First-principles data

Calculations on Sr₄Bi₂Se (I4/mmm, no. 139) with GGA-PBEsol yield a formation enthalpy of -1.1 eV atom⁻¹.

With GGA-PBEsol, we obtain for In₂Ga₃Al₃As₈ (P3m1, no. 156) a formation enthalpy of -0.3 eV atom⁻¹.

With GGA-PBEsol, we obtain for ScAuAg (P4/mmm, no. 123) a formation enthalpy of -0.6 eV atom⁻¹.

Calculations on Fe2CoNi3 (P2/m) with PET-OMat-S (machine-learned potential) yield a formation enthalpy of 0.0 eV atom⁻¹.

With LAK, we obtain for WMo₂VO₈ (P2/m, no. 10) (remark: doubtful: it includes the strain energy of another functional's geometry) a formation enthalpy of -2.2 eV atom⁻¹.

With LDA, we obtain for TiMo₂S₆ (P3̄1m, no. 162) (remark: doubtful: it includes the strain energy of another functional's geometry) a formation enthalpy of -1.0 eV atom⁻¹.

With GGA-PBEsol, we obtain for ZrNbCAs (P3m1) a formation enthalpy of -0.9 eV atom⁻¹.

Calculations on CsZn₄P₂As (P4/mmm, no. 123) with GGA-PBEsol yield a formation enthalpy of -0.3 eV atom⁻¹.

Calculations on ScZr4TiGe4 (P4/m) with r²SCAN yield a formation enthalpy of -0.9 eV atom⁻¹.

With HSE, we obtain for MgLi₄P₂ (P4₂/mnm, no. 136) (remark: doubtful: it includes the strain energy of another functional's geometry) a formation enthalpy of -0.7 eV atom⁻¹.

Calculations on Pb₂CdSnTe₄ (Imm2, no. 44) with GGA-PBEsol yield a formation enthalpy of -0.3 eV atom⁻¹.

With mBEEF, we obtain for W2SeTe3 (Pm) (remark: doubtful: it includes the strain energy of another functional's geometry) a formation enthalpy of -0.2 eV atom⁻¹.

In the lab, HfNi3 (P63/mmc) shows a formation enthalpy of -200 kJ/mol, or -0.52 eV per atom. Calculations on HfNi₃ (Pmmn, no. 59) with r2SCAN+rVV10 yield a formation enthalpy of -0.4 eV atom⁻¹.

With HSE, we obtain for HfCo₄Ge₆ (I4̄2m, no. 121) (remark: doubtful: it includes the strain energy of another functional's geometry) a formation enthalpy of -0.1 eV atom⁻¹.

Calculations on TiCuB (R3m, no. 160) with AM05 (remark: doubtful: it includes the strain energy of another functional's geometry) yield a formation enthalpy of -0.4 eV atom⁻¹.

With PBEsol+D3(BJ), we obtain for C₁₂H₂₄N₂Se₂ (P1̄, no. 2) (remark: doubtful: it includes the strain energy of another functional's geometry) a formation enthalpy of -0.1 eV atom⁻¹.